tetragonal AlCsF$_{4}$ in P4/mmm / DFT-HSE06 / V/N 15 A^3/atom; vs experiment: AlCsF4 (P-62m): volume 16.12 Å³/atom (diffraction)